Calculated properties

formula & symmetry & system & method & remark & result & experiment \\
\hline
Al$_{2}$BGa$_{3}$N$_{6}$ & P3m1 & - & DFT-PBEsol & - & heat of formation -0.86 eV per atom & - \\
NiAs-type CrTe(11$\bar{2}$0) slab & P6$_{3}$/mmc & slab thickness = 8.2 Å & DFT-PBEsol & - & electron work function 4.34 eV & - \\
B$_{2}$K$_{3}$O$_{12}$Ta$_{3}$ & P$\bar{6}$2m & - & MACE-MPA-0 (machine-learned potential) & - & mean atomic volume 13.5 Å3/atom & volume = 13.02 Å³/atom (diffraction) \\
hcp Ru & P63/mmc & - & DFT-PBEsol & - & electronic density of states near the Fermi level (within about 0.2 eV) 0.768 states/eV per atom; average band velocity magnitude at E$_{F}$ 6.998 10⁵ m/s & - \\
HfSSe & - & neutral S$_{\mathrm{Se}}$ center in a sheet, 36 atoms per supercell & WC & - & electron affinity (EA) 5.24 eV & - \\
GaSb-I(110) slab & - & slab thickness = 4.3 Å & DFT-PBEsol & - & calculated E$_{g}$^dir 1.261 eV & bulk GaSb (sphalerite, F-43m): band gap = 0.68 eV (298 K) \\
orthorhombic PdSe$_{2}$ & - & neutral Pd$_{\mathrm{Se}}$ center, Pd-rich limit, 24-atom supercell & DFT-r2SCAN & doubtful: it includes the strain energy of another functional's geometry & energy of formation 0.53 eV & - \\
MgO$_{2}$Zn & P$\bar{4}$m2 & - & WC & - & mean atomic volume 12.0 Å3/atom & - \\
AlGaSb$_{2}$(11$\bar{2}$0) slab & P3m1 & slab thickness = 8.8 Å & BLYP+D3 & - & VBM depth below vacuum 4.51 eV & - \\
Hf2TiN3 & Immm & (010) surface, 8.9 Å film & DFT-PBE & - & avg. NN distance r$_{NN}$ 2.144 Å; geometric slab thickness excluding atomic radii 6.834 Å; smallest interatomic separation 2.055 Å & - \\
NiO$_{6}$Pb$_{2}$W & Fm$\bar{3}$m & - & DFT-r2SCAN & - & effective mass of electrons 2.19 m₀ & - \\
AlAs$_{2}$Ga$_{2}$P(010) slab & Imm2 & slab thickness = 4.0 Å & DFT-PBE & - & avg. NN distance r$_{NN}$ 2.370 Å; geometric slab thickness excluding atomic radii 3.330 Å; smallest interatomic separation 2.298 Å & - \\
AuIn$_{2}$Sb$_{2}$(001) slab & P2/c & slab thickness = 8.6 Å & DFT-PBEsol & - & avg. NN distance r$_{NN}$ 2.704 Å; geometric slab thickness excluding atomic radii 7.108 Å; smallest interatomic separation 2.678 Å & - \\
AsKMg$_{3}$O$_{3}$Zn & Amm2 & - & WC & doubtful & hole conductivity effective mass (directional harmonic mean) 0.753 m₀ & - \\
C$_{2}$GeSi$_{2}$Sn & Cm & - & PET-OMat-S (machine-learned potential) & without LO-TO splitting & maximum zone-center phonon frequency (no LO-TO splitting) 754 1/cm & - \\
O$_{5}$Ta$_{2}$(010) slab & Pmmn & slab thickness = 13.0 Å & HSE06@PBE & - & calculated E$_{g}$^dir 3.914 eV & bulk O5Ta2 (Amm2): band gap = 4.0 eV (powder, diffuse reflectance) \\